Computed values

[r2SCAN+rVV10] Li₂In₂SiS₆ [Cc]: volume per atom = 21.8 Å³ per atom; vs observed: volume = 21.87 Å³/atom (296 K, diffraction)
[vdW-DF3-opt2] La₃CuGeSe₇ [P6₃]: a-axis lattice constant = 10.693 angstrom, cell length c = 6.134 angstrom; vs observed: a = 10.62 Å (hexagonal)
[DFT (PBE)] double perovskite Sr₂InNbO₆ [P2₁/c] (remark: of the electrons alone, at long wavelengths): real part of the refractive index = 2.18, birefringence = 0.0103
[MS2] α-Ta₂C: volume per atom = 13.6 Å³ per atom; vs observed: volume = 13.77 Å³/atom (293 K, diffraction)
[revPBE+D3] Lu₅Ge₃ [P6₃/mcm]: heat of formation = -0.86 eV per atom; vs observed: formation enthalpy = -744.8 kJ/mol (298.15 K)
[r2SCAN+rVV10] EuF2 [Fm-3m]: heat of formation = -4.13 eV per atom; vs observed: formation enthalpy = -1188 kJ/mol (298 K, Knudsen effusion with gas dissociation energy)
[HSEsol] SrFe₂As₂ [I4/mmm]: heat of formation = -0.69 eV per atom
[rVV10] uvarovite (Ca₃Cr₂Si₃O₁₂) (remark: in its own antiferromagnetic order): magnetic moment = 0.00 μB per atom
[vdW-DF3-opt2] rock-salt LaSb: heat of formation = -1.28 eV per atom; vs observed: formation enthalpy = -70.8 kcal/mol (NaCl type)
[r2SCAN+rVV10] orthoferrite YbFeO3 [Pnma]: volume per atom = 10.8 Å³ per atom; vs observed: volume = 11.01 Å³/atom (diffraction)
[rVV10] 1T-ZrS₂ (remark: without LO-TO splitting): top zone-centre optical mode = 311 cm⁻¹; vs observed: highest zone-centre phonon = 334 cm⁻¹ (1T trigonal, 300 K, micro-Raman spectroscopy)
[DFT (PBEsol)] B1 MnO: spin moment at the Mn site = 3.96 μ_B; vs observed: ordered moment = 4.8 μB (for Mn)
[r2SCAN meta-GGA] brunogeierite (Fe₂GeO₄): a-axis lattice constant = 8.393 angstrom; vs observed: a = 8.409 Å (brunogeierite)
[r2SCAN-L] chalcopyrite CuAlSe₂ [I4̄2d]: heat of formation = -0.71 eV per atom
[DFT (PBE)] AlB2-type NbB₂: heat of formation = -0.73 eV per atom; vs observed: formation enthalpy = -246.9 kJ/mol (hexagonal)
[an optimally tuned hybrid] Pr₂Te₄O₁₁ [C2/c], on the r2SCAN structure (remark: 4f levels left out): calculated band gap = 5.28 eV
[RPBE] 2H-SnS₂ (remark: it relaxed far from the starting structure): volume per atom = 31.6 Å³ per atom
[HSE06 hybrid DFT] β-AgI [P6₃mc]: volume per atom = 36.3 Å³ per atom; vs observed: volume = 34.03 Å³/atom (diffraction)
[revTPSS] oldhamite (CaS): heat of formation = -2.28 eV per atom; vs observed: formation enthalpy = -482 kJ/mol, or -2.5 eV/atom (cubic)
[DFT (PBEsol)] GdFeO₃ [Pnma]: a-axis lattice constant = 5.615 angstrom, length of lattice vector b = 7.566 angstrom, cell length c = 5.270 angstrom; vs observed: a = 5.609, b = 7.669, c = 5.349 Å (diffraction, on the paper's own axes)
[DFT (PBEsol)] BaMnO₃ [P6₃mc] (remark: the highest polar mode's): ωTO(Γ) = 605 cm⁻¹
[DFT (PBEsol)] lacunar spinel GaNb₄S₈: heat of formation = -1.09 eV per atom
[DFT (PBEsol)] Ag₅IO₆ [R3̄c]: volume per atom = 13.3 Å³ per atom; vs observed: volume = 13.63 Å³/atom (diffraction)
[LAK] orthorhombic V₂O₅ [Pmmn], on the r2SCAN+rVV10 structure: calculated smallest direct band-gap energy Eg,dir = 2.48 eV; vs observed: smallest direct gap = 2.3 eV (powder, diffuse reflectance)
[HSE06 hybrid DFT] chalcopyrite ZnSnAs₂: c33 = 94.7 GPa, c44 = 46.4 GPa, c66 = 46.1 GPa
[HSE06+D3] Ba2ZnWO6 [Fm-3m]: a-axis lattice constant = 8.044 angstrom; vs observed: a = 8.118 Å (powder XRD)
[DD-RSH-CAM with spin-orbit coupling] hexagonal GaN, on the r2SCAN structure: calculated smallest direct band-gap energy Eg,dir = 3.62 eV; vs observed: band gap = 3.39 eV (wurtzite, 298 K)
[revPBE+D3] cubic perovskite BaIrO₃: vL = 5.17 km s⁻¹, speed of sound (shear) = 2.65 km s⁻¹, θD = 374 K; vs observed: BaIrO3 (3C): Debye temperature = 335 K (calorimetric, low-temperature specific heat)
[optB88-vdW] half-Heusler LiCdP: a-axis lattice constant = 6.114 angstrom; vs observed: a = 6.096 Å (MgAgAs type)
[G₀W₀@HSE06] SbSBr [Pnma], on the r2SCAN+rVV10 structure: calculated band gap = 2.80 eV; vs observed: optical gap = 2.2 eV (approximate, light absorption)
[r2SCAN0] Na₂Zn₃(SeO₃)₄ [C2/c], on the r2SCAN structure: calculated band gap = 6.11 eV
[vdW-DF2] rutile ZnF₂ [P4₂/mnm] (remark: without LO-TO splitting): top zone-centre optical mode = 477 cm⁻¹; vs observed: highest zone-centre phonon = 522 cm⁻¹ (rutile, single crystal, B2g, Raman)